{"formula": "Ba2Hg2PBiO", "sg": "Cm", "xc": "r²SCAN", "remark": "doubtful: the cells may differ in a second way, such as a distortion that only some of them made, so their differences needn't come from the stated change", "density of states within about 0.2 eV of the Fermi level [states/eV per atom]": 0.056}
{"formula": "Cu2Ag2Rh3", "sg": "I4mm, #107", "xc": "vdW-DF3-opt2", "remark": "doubtful: it includes the strain energy of another functional's geometry", "formation energy [eV/atom]": 0.13}
{"formula": "PbAg2CaSSe3", "sg": "P1, #1", "case": "at 1 GPa", "xc": "GGA-PBEsol", "longest distance from Se to its first shell of neighbours [Å]": 3.241, "change in volume [%]": -2.603}
{"formula": "AgIn", "sg": "P6/mmm", "xc": "r²SCAN", "formation energy [eV/atom]": -0.02}
{"formula": "Co5PdAl6", "sg": "Cmmm", "case": "+0.5% uniaxial strain along [010]", "xc": "PET-OMat-S (machine-learned potential)", "energy relative to the unstrained cell [meV/atom]": 0.142, "uniaxial stress, positive in tension [GPa]": 0.775}
{"formula": "BaYSe2H", "sg": "P4/mmm", "xc": "HSE06", "bulk modulus [GPa]": 51}
{"formula": "Sn8PdNi", "sg": "C222, #21", "xc": "LDA", "remark": "doubtful", "density of states within about 0.2 eV of the Fermi level [states/eV per atom]": 0.360}
{"formula": "WYO4", "sg": "Cmmm, #65", "xc": "r²SCAN", "density of states within about 0.2 eV of the Fermi level [states/eV per atom]": 0.408}
{"formula": "Sn6Ag2AuPd", "sg": "P2, #3", "xc": "GGA-PBEsol", "formation energy [eV/atom]": -0.10}
{"formula": "Sc4PtPd2Zn", "sg": "R-3m", "xc": "mBEEF", "density of states within about 0.2 eV of the Fermi level [states/eV per atom]": 0.644}
{"formula": "NiAs-type SnIr", "sg": "P63/mmc, #194", "case": "+0.75% biaxial strain in the (11-20) plane", "xc": "GGA-PBEsol", "volume [Å³/atom]": 19.2, "measured": "unstrained SnIr (P63/mmc): volume = 19.05 Å³/atom (diffraction)"}
{"formula": "In6AlP5Sb2", "sg": "R3m", "xc": "r²SCAN", "lattice constant a [Å]": 4.253, "lattice constant c [Å]": 73.60, "density [g/cm³]": 4.815, "mean distance to the nearest neighbour [Å]": 2.574}
{"formula": "InGaAlSb3", "sg": "Cm", "case": "+3% uniaxial strain along [001]", "xc": "r²SCAN", "calculated band gap [eV]": 0.54}
{"formula": "Al4Rh2Fe", "sg": "I4/mmm, #139", "xc": "r²SCAN-L", "formation energy [eV/atom]": -0.68}
{"formula": "Pt2CoFe3", "sg": "P2/m, #10", "case": "-2.4% biaxial strain in the (010) plane", "xc": "r²SCAN", "density of states within about 0.2 eV of the Fermi level [states/eV per atom]": 0.386, "spin polarisation near the Fermi level [%]": -38.69, "largest spin moment on one atom [μB]": 3.091}
{"formula": "Cu7Hg", "sg": "Fm-3m, #225", "xc": "HSE06", "calculated band gap [eV]": 0.00}